DFT results

With rVV10, we obtain for ZrAuCl6 (space group P-1) (-3% biaxial strain in the (010) plane, other dimensions held) a density of electronic states g(E) within roughly 0.2 eV on either side of the Fermi level of 0.575 states/eV per atom, an E(ε) − E(0) of 13.01 meV/atom and an average of the two in-plane principal stresses (tension taken as positive) of -2.987 GPa.

Calculations on In6N5As (space group P31m, trigonal) with DFT-PBEsol yield a calculated band gap Eg of 0.00 eV.

Calculations on AlZnPdRh (space group P4mm, tetragonal) (at the lattice parameters of RhPdZnGa) with BEEF-vdW yield a ρλ perpendicular to the c-axis of 12.13 10⁻¹⁶ Ω m² and a ρλ product along [001] of 20.67 10⁻¹⁶ Ω m².

Calculations on Ag8TiSc (space group P4/m, tetragonal) with DFT-PBEsol yield a compression modulus of 122 GPa.

Calculations on FeNbP (space group F-43m, cubic) with revTPSS yield an average volume per atom of 13.9 A^3/atom.

With PET-OMAD-S (machine-learned potential), we obtain for TaHf3CN3 (space group Pmm2, orthorhombic) an average volume per atom of 11.3 A^3/atom.

With optB88-vdW, we obtain for Pd2P (space group Fm-3m, cubic) a density of electronic states g(E) within roughly 0.2 eV on either side of the Fermi level of 0.693 states/eV per atom and an average Fermi velocity of 5.678 10⁵ m/s.

With SevenNet-0 (machine-learned potential), we obtain for SnIn (space group P4/mmm, tetragonal) an average volume per atom of 27.7 A^3/atom.

With DFT-HSE06, we obtain for cubic hafnium(IV) nitride (space group I-43d, cubic) (uniaxial strain ε = -1.5% along [110]) an average volume per atom of 10.6 A^3/atom. As measured, unstrained Hf3N4 (I-43d) has a volume of 10.75 Å³/atom (diffraction).

With PET-OMat-S (machine-learned potential), we obtain for Ta5Co (space group C2/m) (remark: without LO-TO splitting) a top zone-centre optical mode of 183 cm⁻¹.

Calculations on Ir5Mo (space group Cmmm, orthorhombic) with PET-OMat-S (machine-learned potential) (remark: without LO-TO splitting) yield a top zone-centre optical mode of 227 cm⁻¹.

With DFT-r2SCAN, we obtain for CaRhGeSi2 (space group I4mm) (on the lattice of SrRhGeSi2) a density of electronic states g(E) within roughly 0.2 eV on either side of the Fermi level of 0.367 states/eV per atom, an intraband plasma frequency ωp (isotropic average) of 4.183 eV, a free-carrier plasma energy in the ab plane of 4.058 eV, an unscreened plasma frequency along c of 4.423 eV, a ρ × λ (directional average) of 17.36 10⁻¹⁶ Ω m² and a ρλ perpendicular to the c-axis of 17.98 10⁻¹⁶ Ω m².

With DFT-r2SCAN, we obtain for Ni4Fe (space group Immm, orthorhombic) ((100) in-plane biaxial strain of +3%) an average volume per atom of 11.2 A^3/atom.

Calculations on CoTi2 (space group I4/mmm, tetragonal) (P = 8 GPa) with DFT-HSE06 yield a softest optical mode frequency at q = 0 (negative if unstable) of 243.9 cm⁻¹.

With DFT-PBEsol, we obtain for TiSrP2O8 (space group P-3, trigonal) (remark: without LO-TO splitting) a top zone-centre optical mode of 1171 cm⁻¹.

With SevenNet-l3i5 (machine-learned potential), we obtain for In2Sc2Zr (space group I4/mmm) an average volume per atom of 24.4 A^3/atom.

Calculations on In4P3N (space group Cm) with DFT-r2SCAN (remark: without LO-TO splitting) yield a top zone-centre optical mode of 466 cm⁻¹.

With DFT-PBEsol, we obtain for B2 PdLi a compression modulus of 86 GPa.

With r2SCAN+D3(BJ), we obtain for Mg4SiGeO8 (space group P3m1, trigonal) a static dielectric constant κ of 7.5.

With DFT-r2SCAN, we obtain for PtSnHfS6 (space group P3m1, trigonal) a calculated minimum direct energy gap of 1.703 eV.

With rev-vdW-DF2, we obtain for HfPt2Se5Te (space group P3m1) (-1.6% biaxial strain in the (0001) plane) a calculated band gap Eg of 0.15 eV.

With PET-OMat-S (machine-learned potential), we obtain for AlIn4PAs4 (space group R3m, rhombohedral) an average volume per atom of 27.7 A^3/atom.

Calculations on AlV3Nb2 (space group R-3m, rhombohedral) with HSE12s yield an elastic constant C33 of 343.4 GPa, an elastic constant C44 of 85.68 GPa, a Poisson's ratio from the Hill-averaged bulk and shear moduli of 0.334, an isotropic aggregate VP of 6.529 km s⁻¹, an aggregate shear-wave velocity VS of 3.259 km s⁻¹ and a θD from the mean sound velocity of 441.7 K.

Calculations on Al2In4N3Sb3 (space group P3m1, trigonal) with r2SCAN+D3(BJ) (remark: doubtful: it includes the strain energy of another functional's geometry) yield a ΔEf of 0.05 eV per atom.

With PET-OMat-S+D3(BJ) (machine-learned potential), we obtain for BeMg3Se2Te2 (space group R3m, rhombohedral) a ΔEf of -0.85 eV per atom.

With DFT-PBEsol, we obtain for AlIn5P6 (space group P-31m) (remark: doubtful: the cell and its end members may not have kept one structure) a mixing energy relative to AlP and InP in the P63/mmc structure of 28.73 meV/atom.

With DFT-PBEsol, we obtain for MgBaCO3F2 (space group P63/m, hexagonal) a calculated minimum direct energy gap of 5.711 eV.

With DFT-PBEsol, we obtain for LaCN2I (space group P21/m, monoclinic) a compression modulus of 71 GPa.

With DFT-PBEsol, we obtain for Al6N3PAs2 (space group P31m, trigonal) a θD from the mean sound velocity of 498.4 K.

With DFT-PBEsol, we obtain for InCd2N (space group R-3m, rhombohedral) (remark: doubtful) an unscreened plasma frequency along c of 3.988 eV and a ρλ product along [001] of 17.76 10⁻¹⁶ Ω m².

With r2SCAN+D3(BJ), we obtain for RbCs3N6Cl2 (space group P4, tetragonal) an electron band mass of 0.79 mₑ.

With DFT-r2SCAN, we obtain for InK5O2S (space group P4/mmm, tetragonal) an average volume per atom of 28.9 A^3/atom.